Within r2SCAN+rVV10, K2Na2Hg3MoS8 (space group P2) is found to have a magnetization M of 0.00 μB per atom.
Within DFT (r2SCAN), Al4NiFe3 (space group P4/mmm, tetragonal) is found to have a bulk modulus K of 143 GPa.
Within DFT (r2SCAN), GaInNi4Mn2(113) (space group P4/mmm, tetragonal) is found to have a surface energy of 1.74 J m⁻².
HgCu2SiTe2S2 (space group C2, monoclinic) was studied in DFT (r2SCAN), where its magnetization M equals 0.00 μB per atom.
CoMnGe2(100) (space group P21, monoclinic) was studied in DFT (r2SCAN), where its surface energy equals 0.96 J m⁻².
Within the study of adsorption in the RPA (on RPBE's orbitals and structures), the (0001) surface of Ru3Pt (space group R-3m) (sites: 2) is found to have an energy of on-top H relative to its most favourable other adsorption site in the random phase approximation of 0.03 eV.
SrTi2O5 (space group Cmmm) was studied in a learned potential, on a structure that the potential relaxed and DFT didn't, where its V_MLIP (MLIP-relaxed geometry, not DFT-relaxed) equals 11.35 Å^3/atom, its E_f (MLIP energy and geometry, not DFT-relaxed) equals -3.322 eV atom⁻¹ and its ML-potential decomposition energy (negative if stable, structure relaxed by the potential and not by DFT) equals 72 meV/atom. Measurements on SrTi2O5 (Cmm2) find a volume of 24.65 Å³/atom (diffraction).
Within HSEsol, Ca2CdInOHS4 (space group P-3m1, trigonal) is found to have a theoretical Eg (direct) of 2.89 eV, a theoretical band gap including spin-orbit coupling of 2.84 eV, a crystal density of 3.94 g cm⁻³ and a formation energy ΔEcp relative to the most competing phases of 79 meV/atom.
The (10-14) surface of PbSnTe2 (space group R-3m) was studied in r2SCAN+rVV10 (remark: about 0.5 eV less on a face of like energy), where its χ (semilocal DFT) equals 3.85 eV and its semilocal IP equals 4.37 eV.
Within hybrid DFT (HSE06), ZnMg4O5 (space group Cmc21, orthorhombic) is found to have a HSE06 minimum same-k energy spacing from the lowest conduction band to the next near the conduction band minimum (up to 5 eV) of 1.05 eV.
An interstitial hydrogen atom (H_i) in tungsten dinitride (WN2) (space group P6422, hexagonal) was studied in DFT (r2SCAN) (remark: may include the filling of a band), where its H binding energy (one added atom) equals 0.10 eV.
Heusler SnMnRh2(111) (space group Fm-3m, cubic) was studied in DFT (r2SCAN), where its E_vac − EF equals 3.96 eV.
Within DFT (r2SCAN), Na2W2O7 (space group Cmc21) is found to have a cell volume per atom of 12.6 Å^3/atom. Experiment gives Na2W2O7 (Cmce) a volume of 14.36 Å³/atom (diffraction).
MgGaI3 (space group Pnma) was studied in DFT (r2SCAN), where its cell volume per atom equals 36.4 Å^3/atom.
Within DFT (r2SCAN), Bi5As11O23 (space group P1, triclinic) is found to have a cell volume per atom of 16.4 Å^3/atom.
Within DFT (r2SCAN), RbKHfO4 (space group Pca21, orthorhombic) is found to have a self-trapped hole (STH) level above Ev of 2.90 eV, a self-trapping energy EST of a hole of 1.43 eV and an energy level above the VBM of a hole self-trapped on O of 2.90 eV.
Within DFT (r2SCAN), Ga2InNi3(0001) (space group P6/mmm, hexagonal) (different surface termination, without spin polarization) is found to have a surface energy of 1.26 J m⁻².
Within DFT (r2SCAN), CrCo2Ge(110) (space group Fm-3m, cubic) is found to have a surface energy of 2.22 J m⁻².
Within r2SCAN+rVV10, AlLiGeTe4 (space group I-4, tetragonal) is found to have a crystal density of 4.72 g cm⁻³, a formation energy ΔEcp relative to the most competing phases of 17 meV/atom and a cohesive energy of 3.25 eV atom⁻¹.
Ga3Sc2Dy3O12 (space group I41/acd, tetragonal) was studied in DFT (r2SCAN), where its ionisation energy of a hydrogen-like donor equals 86.06 meV, its effective Bohr radius of a hydrogenic donor equals 5.7 Å and its static relative permittivity εr screening a point charge equals 15.2.
Within r2SCAN+rVV10, CaPdAs (space group I41md) is found to have a magnetization M of 0.00 μB per atom.
Within DFT (PBEsol), IrSi2 (space group Fm-3m) is found to have a bulk modulus K of 197 GPa.
WTiCS2 (space group P3m1, trigonal) was studied in r2SCAN+rVV10, where its barrier height for layer gliding equals 2.30 meV/Å^2 and its sliding energy barrier (higher value if there are two interlayer gaps) equals 2.30 meV/Å^2.
CsHS4 (space group P1, triclinic) was studied in r2SCAN+rVV10, where its magnetization M equals 0.00 μB per atom.